When CsBaBi (Pnma) is calculated with r2SCAN+rVV10, the atomic volume is 49.3 Å³ per atom.
We ran r2SCAN+rVV10 on NaCl-type scandium monosulfide and found that its atomic volume is 17.5 Å³ per atom. In experiments on ScS (Fm-3m), the volume is 17.23 Å³/atom (diffraction).
When Y2WO6 (P2/c) is calculated with HSE06 hybrid DFT, the calculated minimum direct band gap is 4.89 eV.
When BiSc4Te3 (P-6m2) is calculated with r2SCAN+rVV10, the compression modulus is 68 GPa.
We ran r2SCAN meta-GGA on Zr2O (P-31m) and found that its elongation of the Wulff polyhedron is 1, its flatness of the equilibrium crystal shape is 1.04, its area fraction of the dominant facet family in the Wulff shape is 41 %, its average surface energy of the equilibrium crystal shape is 1.779 J/m^2, its nanoparticle formation energy (size 5 nm) is -1.761 eV per atom and its sphericity of the Wulff shape is 0.94.
We ran r2SCAN+rVV10 on Sm3TmO6 (R-3) and found that its atomic volume is 15.6 Å³ per atom.
We ran r2SCAN meta-GGA on Cs2SnSb2S6 (P-3) and found that its formation energy from the elements is -0.79 eV per atom.
When the V_O^0 defect in GaSnO2 (R-3m) (in the oxygen-rich limit) is calculated with r2SCAN meta-GGA, the E_f is 4.21 eV.
When Sr16Ni15IrO48 (Cm) is calculated with r2SCANh, the atomic volume is 12.1 Å³ per atom.
We ran HSE06, as a correction to r2SCAN+rVV10 on the (101) facet of chalcopyrite silver aluminum selenide and found that its ionisation energy calculated with HSE06 is 6.29 eV and its E_vac − E_CBM (HSE06, most stable face) is 3.95 eV.
We ran r2SCAN meta-GGA on zircon-type thorium germanate and found that its formation energy from the elements is -3.02 eV per atom.
We ran r2SCAN meta-GGA on the (130) facet of SrMg5Ge2 (Immm) and found that its E_surf is 0.76 J/m^2.